r2SCAN+rVV10 run on ordered NbSe0.5S2.5 [P-1, no. 2] finished: volume = 19.9 Å³ per atom
a Pourbaix diagram (r2SCAN, with tabulated energies of ions and oxides) run on AlCuLi [P3m1, no. 156], pH: 7 finished: driving force to decompose in water at pH 7 and 1.23 V = 4.36 eV per atom, share of its atoms other than O and H that dissolve or leave as gas at pH 7 and 1.23 V = 33 %, volume of the solids with oxygen that it turns into at pH 7 and 1.23 V, over its own = 1.7
PBEsol run on B4Cd2Ti3 [P-3m1, no. 164] finished: bulk modulus = 150 GPa
r2SCAN run on Fe6MgSn6 [Immm, no. 71] finished: magnetic moment = 0.00 μB per atom
r2SCAN+rVV10 run on GaTaW8Se3S15 [P3m1] finished: magnetic moment = 0.00 μB per atom
r2SCAN run on Nb3O9Rb [C2/m, no. 12], (100) slab finished: semilocal ionisation energy = 4.57 eV, semilocal electron affinity = 2.15 eV
HSE06 run on Ga4Sb2SnTe [I-42m, no. 121] finished: calculated least direct gap = 0.79 eV
the study of adsorption in HSE06+D4 (starting from r2SCAN's structures) run on CHf2N2Sc [P4/nmm, no. 129], (001) slab finished: adsorption energy of H by HSE06+D4 = -0.12 eV